Crystal & Space group & Case & Functional & Volume [Å³/atom] & lab value \\
\hline
ScNbFeAl₃ & Cm, No. 8 & - & r2SCAN meta-GGA & 16.0 & - \\
InBi3 & I-42d & - & r2SCAN+rVV10 & 31.4 & - \\
PtSc15Ge8Se32 & C2/m & - & r2SCANh & 25.5 & - \\
VNiPt & Imm2, No. 44 & non-spin-polarized & r2SCAN meta-GGA & 12.8 & - \\
MoIr2 & Immm & - & r2SCAN meta-GGA & 14.6 & - \\
Na₂BiCu₄O₈ & I4/mmm, No. 139 & - & r2SCAN meta-GGA & 13.7 & - \\
Ca₃Pt & P6₃/mmc, No. 194 & - & r2SCAN meta-GGA & 28.3 & - \\
ordered Li₂Cd₀.₅Zn₀.₅In₂Se₂S₃ & Pmc2₁, No. 26 & - & r2SCAN+rVV10 & 23.7 & - \\
La5YSc4Al5SiO23N & C2 & - & HSE06 hybrid DFT & 12.6 & - \\
Y₅SiSe₄ & I4/m, No. 87 & - & r2SCAN meta-GGA & 24.2 & - \\
Co₉PtAl₅Te₂ & I4mm, No. 107 & - & r2SCAN meta-GGA & 13.6 & - \\
Li₂FeAlO₄ & C222₁, No. 20 & - & r2SCAN+U & 11.0 & - \\
ordered Sr₀.₅Ca₀.₅SiP₂ & I4̄, No. 82 & - & HSEsol & 21.7 & - \\
BaSrTeO5 & Pnma & - & r2SCAN meta-GGA & 14.6 & - \\
BaYO₂ & P6₃/mmc, No. 194 & - & r2SCAN+rVV10 & 17.1 & - \\
Rb₂UBr₆ & P2₁/c, No. 14 & - & HSEsol & 37.9 & - \\
CaTi₂O₅ & P2₁, No. 4 & - & HSE06 hybrid DFT & 11.2 & - \\
MgCdSiS₄ & I4̄, No. 82 & - & r2SCAN+rVV10 & 22.2 & - \\
Tl₃BeCl₅ & I4/mcm, No. 140 & - & r2SCAN+rVV10 & 26.1 & - \\
T-YTaO4 & I41/a & - & r2SCAN meta-GGA & 12.3 & YTaO4 (P2/c): volume 12.22 Å³/atom (diffraction) \\
W2N3 & R-3m & - & r2SCAN meta-GGA & 11.2 & - \\
LiY₇Cu₁₆O₃₂ & P1, No. 1 & - & HSE06 hybrid DFT & 10.8 & - \\
BaLa6Hf14N21 & P-3 & - & r2SCAN meta-GGA & 13.5 & - \\
NaLa7Zr6N14 & R-3 & - & r2SCAN meta-GGA & 14.9 & - \\